DFT results

- Tl (Im-3m): PET-OMat-S (machine-learned potential) mean atomic volume 31.4 A^3/atom [measured: volume 29.25 Å³/atom (diffraction)]
- Li2W2O7 (P-1): PET-OMat-S (machine-learned potential) mean atomic volume 13.1 A^3/atom [measured: volume 12.26 Å³/atom (diffraction)]
- AlB5N6 (P-62m), uniaxial strain ∥ [1-100]: +1.5%: GFN1-xTB (tight binding) mean atomic volume 10.3 A^3/atom
- cubic perovskite SrNbO3 (Pm-3m), -2% uniaxial strain along [001]: PET-OMAD-S (machine-learned potential) mean atomic volume 12.8 A^3/atom [measured: unstrained SrNbO3 (Pnma): volume 13.07 Å³/atom (diffraction)]
- Cu6AsPO8 (P23): vdW-DF mean atomic volume 12.2 A^3/atom
- CdGeS2 (I4/mcm): GGA-PBE mean atomic volume 30.4 A^3/atom
- BaTi2Sb2S (P4/mmm): GGA-PBEsol mean atomic volume 23.8 A^3/atom
- Cs2PbCl3I3 (R3m): PET-OMat-S (machine-learned potential) mean atomic volume 43.8 A^3/atom